| formula | symmetry | case | measured | method | remark | result |
|---|---|---|---|---|---|---|
| Ag2ZnSnSTe3 | Cm | +2% biaxial strain in the (001) plane | - | r2SCAN meta-GGA | doubtful: so small a gap may close between the k-points | onset of strong absorption (10 per μm) 1.314 eV; reflectance at 589 nm 25.24 %; refractive index at 589 nm 2.849; extinction coefficient at 589 nm 0.654; refractive index at 193 nm 1.649; extinction coefficient at 193 nm 1.946 |
| MgLa<sub>2</sub>GeO<sub>6</sub> | R-3 | -3% biaxial strain in the (0001) plane | - | HSE06 hybrid DFT | - | theoretical smallest direct gap 6.054 eV; mean in-plane stress, positive in tension -11.89 GPa |
| Co5Cu7 | Cmmm | - | - | EAM (force field) | - | shear modulus (Hill average) 59.03 GPa; Young's modulus (Hill average) 154.0 GPa; Poisson's ratio (Hill average) 0.305; longitudinal speed of sound in a polycrystal 4.862 km/s; transverse speed of sound in a polycrystal 2.578 km/s; elastic Debye temperature 379.8 K |
| Ag<sub>9</sub>Cu | P4/m | - | - | r²SCAN+D4 | - | density of states within about 0.2 eV of the Fermi level 0.261 states/eV per atom |
| 36H-SiC | P3m1 | - | SiC (cubic, F-43m): smallest direct gap 6.0 eV (300 K) | DD-RSH-CAM | - | theoretical smallest direct gap 4.137 eV |
| SnGeSeTe | R3m | - | - | DFT (PBEsol) | - | lowest optical phonon at the zone centre (negative if imaginary) 68.53 cm⁻¹ |
| ordered Hf<sub>2.5</sub>Ti<sub>1.5</sub>W<sub>3</sub> | Pm | - | - | r2SCAN meta-GGA | - | formation energy 0.12 eV/atom |
| Ag<sub>5</sub>NO<sub>4</sub>Se | P4/nmm | - | - | r2SCAN meta-GGA | - | volume 14.7 Å³/atom |
| VPt<sub>2</sub>S<sub>6</sub> | R-3 | no spin | - | rVV10 | - | density of states within about 0.4 eV of the Fermi level 0.788 states/eV per atom; energy relative to the ferromagnetic start 240.8 meV per V atom |
| LiPtPd<sub>2</sub> | P4/mmm | - | - | DFT (PBEsol) | - | formation energy -0.29 eV/atom |
| BaAuP | P-6m2 | - | - | SevenNet-0 (machine-learned potential) | - | volume 26.5 Å³/atom |
| La<sub>2</sub>AgP<sub>2</sub>O | C2/m | - | - | SevenNet-0 (machine-learned potential) | - | formation energy -1.70 eV/atom |
| CuSbTe2 | Cmmm | - | - | DFT (PBEsol) | - | volume 24.4 Å³/atom |
| TaRhAu | I4mm | -1.2% biaxial strain in the (001) plane | - | r2SCAN meta-GGA | - | density of states within about 0.2 eV of the Fermi level 0.527 states/eV per atom; mean Fermi velocity 4.027 10⁵ m/s; energy relative to the unstrained cell 5.686 meV/atom; mean in-plane stress, positive in tension -4.622 GPa |
| MgS | P3m1 | - | MgS (cubic, Fm-3m): density 2.68 g/cm³ (298 K) | r2SCAN meta-GGA | - | density 2.062 g/cm³; mean distance to the nearest neighbour 2.451 Å; lattice constant a 4.010 Å; lattice constant c 45.63 Å; mean distance from the Mg site to its 4 nearest neighbours 2.452 Å |
| Sb<sub>2</sub>Te<sub>3</sub> | R-3c | +2% uniaxial strain along [1-100] | - | r2SCAN meta-GGA | - | energy relative to the unstrained cell -1.466 meV/atom; uniaxial stress, positive in tension -0.021 GPa |
| CsSn<sub>2</sub>Br<sub>5</sub> | I4/mcm | +1.5% uniaxial strain along [110] | unstrained CsSn2Br5 (I4/mcm): band gap 3.3 eV (powder, diffuse reflectance) | HSE06 hybrid DFT | - | theoretical smallest direct gap 3.343 eV |
| Ba<sub>3</sub>Tl<sub>2</sub>O<sub>6</sub> | I4/mmm | - | - | r2SCAN meta-GGA | - | density 7.491 g/cm³; mean distance to the nearest neighbour 2.301 Å; lattice constant a 4.347 Å; lattice constant c 21.51 Å; mean distance from the Tl site to its 5 nearest neighbours 2.201 Å |
| Ce<sub>2</sub>O<sub>3</sub> | P-3m1 | -4.5% biaxial strain in the (11-20) plane | - | HSE06 hybrid DFT | - | magnetic moment 0.40 μB/atom |
| TiAgB | P-3m1 | - | - | DFT (PBEsol) | - | density of states within about 0.2 eV of the Fermi level 0.529 states/eV per atom |
| V<sub>2</sub>Co | I4/mcm | - | - | PET-OMat-S (machine-learned potential) | - | elastic constant C44 71.25 GPa; Poisson's ratio (Hill average) 0.353; longitudinal speed of sound in a polycrystal 6.435 km/s; transverse speed of sound in a polycrystal 3.065 km/s; elastic Debye temperature 440.3 K |
| ordered PtSSe<sub>0.5</sub>Te<sub>0.5</sub> | P1 | P1 order with 50% unlike pairs | - | DFT-LDA | doubtful: it includes the strain energy of another functional's geometry | energy relative to the Cm order with 46% unlike pairs 9.456 meV/atom |
| Sn<sub>2</sub>TiO<sub>4</sub> | P4<sub>2</sub>/mbc | +4.5% biaxial strain in the (001) plane, other dimensions held | - | r2SCAN meta-GGA | - | hole mass (harmonic mean over directions) 1.003 m_e; energy relative to the unstrained cell 26.97 meV/atom; mean in-plane stress, positive in tension 5.829 GPa |
| Co4Pd4Pt5 | I4/m | - | - | DFT (PBEsol) | - | density of states within about 0.4 eV of the Fermi level 1.158 states/eV per atom; spin polarisation near the Fermi level -45.51 %; largest spin moment on one atom 1.969 μB |